First-principles data

crystal & symmetry & case & functional & remark & result & observed \\
\hline
Al$_{3}$Ni$_{4}$Ti & R$\bar{3}$m, #166 & - & DFT (r2SCAN) & - & E$_{f}$ -0.6 eV atom⁻¹ & - \\
IrRh$_{5}$Co$_{6}$Ta$_{4}$ & I$\bar{4}$m2, #119 & (101) face & DFT (r2SCAN) & - & surface energy σ 2.7 J/m² & - \\
Hg$_{2}$KRbF$_{6}$ & Pmc2$_{1}$, #26 & - & r²SCAN+rVV10 & - & E$_{f}$ -2.2 eV atom⁻¹ & - \\
Fe$_{4}$As$_{5}$Te$_{3}$ & P1, #1 & - & DFT (r2SCAN) & - & average volume per atom 17 A^3/atom & - \\
Ca3TeO6 & Ia-3 & - & r²SCAN, harmonic & - & lowest zone-center optical phonon frequency from r2SCAN (imaginary modes shown as negative) 123 cm⁻¹; r2SCAN maximum zone-center phonon frequency without the nonanalytic correction 690 cm⁻¹; lowest wavenumber of the cell-doubling phonons calculated with r2SCAN (negative if imaginary) 81 cm⁻¹; most negative vibrational frequency with the r2SCAN meta-GGA (0 if all frequencies are real) 0 cm⁻¹; r²SCAN maximum phonon frequency ω$_{max}$ 698 cm⁻¹; centre of gravity of the r²SCAN vibrational density of states 354 cm⁻¹ & - \\
PmCd2F7 & P63/mmc & (10-10) surface & r²SCAN+rVV10 & - & surface energy σ 0.7 J/m² & - \\
HfTl & Cmcm & (011) surface & DFT-PBEsol & perhaps lowered by a distortion & surface energy σ 0.9 J/m² & - \\
RhCoSc$_{2}$Ge$_{2}$ & P2$_{1}$/m, #11 & (201) face & DFT (r2SCAN) & - & E$_{vac}$ − E$_{F}$ 3.9 eV & - \\
Hf$_{4}$BaN$_{6}$ & Cmmm, #65 & - & DFT (r2SCAN) & - & mass density 8.52 g/cm^3; energy above the lowest-energy combination of other phases 41 meV/atom; energy of cohesion 6.83 eV atom⁻¹ & - \\
Ir$_{2}$CaP$_{2}$ & P3$_{2}$21, #154 & - & r²SCANh & - & calculated smallest direct band-gap energy E$_{g}$,dir 0.82 eV; calculated band gap including spin-orbit coupling 0.65 eV; mass density 9.14 g/cm^3; energy above the lowest-energy combination of other phases -44 meV/atom & - \\
MoVO$_{5}$ & P4/n, #85 & - & r²SCAN+rVV10 & - & maximum atomic magnetic moment μ$_{max}$ 0.62 Bohr magnetons; spontaneous magnetization 0.00 T; energy change from FM to the most stable non-FM ordering -20 meV per magnetic atom & ordered moment = 0.41 μB (for V, 2 K, neutron powder diffraction) \\
Hf3Mo9N16 & P2/m & - & DFT (r2SCAN) & the magnetic order is undecided & total magnetic moment per atom 0.0 Bohr magnetons per atom & - \\
CrAg$_{4}$F$_{7}$ & P2$_{1}$, #4 & - & DFT (r2SCAN) & - & compression modulus 53 GPa & - \\
Ba38LaMoBi16O16 & I4/mmm & - & r²SCAN+rVV10 & - & mass density 6.25 g/cm^3; energy above the lowest-energy combination of other phases 100 meV/atom; energy of cohesion 4.39 eV atom⁻¹; DOS(E$_{F}$) 0.00 per eV per atom & - \\
LaSi2N3Cl2 & R32 & - & DFT (r2SCAN) & - & r2SCAN high-frequency relative permittivity 4.02 & - \\
AuBaC$_{6}$ & Immm, #71 & - & r²SCAN+rVV10 & - & average volume per atom 15 A^3/atom & - \\
CuAu-ordered GaInSb$_{2}$ & - & - & hybrid DFT (HSE06) & - & calculated electronic band gap 0.4 eV & Ga0.5In0.5Sb (alloy, F-43m): band gap = 0.43 eV \\
La2NiMnO6 & P21/c & - & r²SCAN+U & - & average volume per atom 12 A^3/atom & - \\
SnZr$_{2}$N & P6$_{3}$/mmc, #194 & (10$\bar{1}$0) face & DFT (r2SCAN) & on (10−10), with the saddle 0.24 eV below the gas & dissociative adsorption barrier of gas-phase H$_{2}$O (r2SCAN) 0.00 eV & - \\
SnSe$_{2}$ & Pnma, #62 & (101) face & DFT (r2SCAN) & - & surface energy σ 0.1 J/m² & - \\
RuCu$_{2}$O$_{5}$ & I4mm, #107 & - & r²SCAN+U+rVV10 & - & G-modulus 25 GPa; Young's modulus E 62 GPa & - \\
Li2Ni23O24 & P2/m & - & DFT (r2SCAN) & - & average volume per atom 9 A^3/atom & - \\
ZnNi$_{3}$N & Pm$\bar{3}$m, #221 & (111) face, nonmagnetic calculation & DFT-PBEsol & - & surface energy σ 1.9 J/m² & - \\
(NH4)2Cd(NH3)2(C2O4)Cl2 & P-1 & - & r²SCAN+rVV10 & - & G-modulus 8 GPa; Young's modulus E 22 GPa & - \\
La$_{2}$SbN & P4/nmm, #129 & - & DFT (r2SCAN) & - & total magnetic moment per atom 0.0 Bohr magnetons per atom & - \\
ZnO & Immm, #71 & - & hybrid DFT (HSE06) & - & calculated smallest direct band-gap energy E$_{g}$,dir 2.40 eV; mass density 4.86 g/cm^3; energy above the lowest-energy combination of other phases 84 meV/atom & ZnO (P63mc): band gap = 3.37 eV (powder, 10 K, photoluminescence); ZnO (zincite, P63mc): density = 5.6 g/cm³ \\
Ag2Hg2SiTeSe2S2 & C2 & - & DFT (r2SCAN) & - & E$_{f}$ -0.3 eV atom⁻¹ & - \\
V10Re3Fe3Sb2 & I4/mmm & - & DFT (r2SCAN) & - & E$_{f}$ -0.2 eV atom⁻¹ & - \\
AgKRbSeCl & Cmc2$_{1}$, #36 & - & r²SCAN+rVV10 & - & average volume per atom 30 A^3/atom & - \\
In2SbS2 & P-3m1 & - & r²SCAN+rVV10 & - & average volume per atom 28 A^3/atom & - \\
CaSn & Cmcm & (111) surface & DFT (r2SCAN) & - & E$_{vac}$ − E$_{F}$ 3.7 eV & - \\
PbSrTe$_{2}$ & P$\bar{3}$m1, #164 & - & r²SCAN+rVV10 & - & average volume per atom 36 A^3/atom & - \\